compound & space group & functional & remark & result & expt. \\
\hline
monoclinic strontium metaniobate & - & HSE06 & - & computed minimum direct band gap 4.53 eV & band gap 4.18 eV (powder, UV-vis diffuse reflectance absorption edge) \\
BaLi$_{2}$GeTe$_{4}$ & I$\bar{4}$2m & HSE06 & - & computed minimum direct band gap 0.94 eV; computed band gap with SOC 0.94 eV; density 4.73 g/cm³; decomposition energy (negative if stable) -14 meV per atom & - \\
In$_{5}$TlS$_{7}$ & P2$_{1}$/m & HSE06 & - & computed minimum direct band gap 1.23 eV & - \\
YMo2SbO9 & C2/c & HSE06 & - & computed minimum direct band gap 4.21 eV & - \\
NbTi$_{3}$La$_{3}$Ba$_{2}$O$_{15}$ & P3c1 & HSE06 & - & computed minimum direct band gap 4.51 eV; density 6.13 g/cm³; decomposition energy (negative if stable) 18 meV per atom & - \\
LiLaNdSbO6 & P-1 & HSE06 & 4f levels left out & computed minimum direct band gap 6.22 eV & - \\
eitelite Na$_{2}$MgC$_{2}$O$_{6}$ & - & HSE06 & - & computed minimum direct band gap 6.67 eV & - \\
Ca6PbO8 & Fm-3m & HSE06 & - & computed minimum direct band gap 3.56 eV; computed band gap with SOC 3.46 eV; density 4.34 g/cm³; decomposition energy (negative if stable) 14 meV per atom & - \\
Sm$_{2}$BaO$_{4}$ & Pnma & HSE06 & 4f levels left out & computed minimum direct band gap 4.62 eV & - \\
ordered Mg$_{0.75}$Cd$_{0.25}$O & Cm & HSE06 & - & computed minimum direct band gap 3.41 eV; density 4.02 g/cm³; decomposition energy (negative if stable) 103 meV per atom & - \\
rock-salt magnesium sulfide & - & HSE06 & - & computed minimum direct band gap 4.93 eV & - \\
GdKO$_{2}$ & R$\bar{3}$m & HSE06 & - & computed minimum direct band gap 5.41 eV & - \\
potassium tetrahydridozincate & Pnma & HSE06 & - & computed minimum direct band gap 5.31 eV & - \\
Zn$_{2}$GeSiN$_{4}$ & P2$_{1}$ & HSE06 & - & computed minimum direct band gap 4.18 eV; density 5.52 g/cm³; decomposition energy (negative if stable) 6 meV per atom & - \\
chalcopyrite Ga$_{0.5}$Al$_{0.5}$N & - & HSE06+D3 & - & computed minimum direct band gap 4.43 eV; density 4.87 g/cm³; decomposition energy (negative if stable) 17 meV per atom & - \\
MoSc$_{2}$O$_{6}$ & P4$_{2}$/mnm & HSE06 & - & computed minimum direct band gap 3.08 eV; computed band gap with SOC 3.06 eV & - \\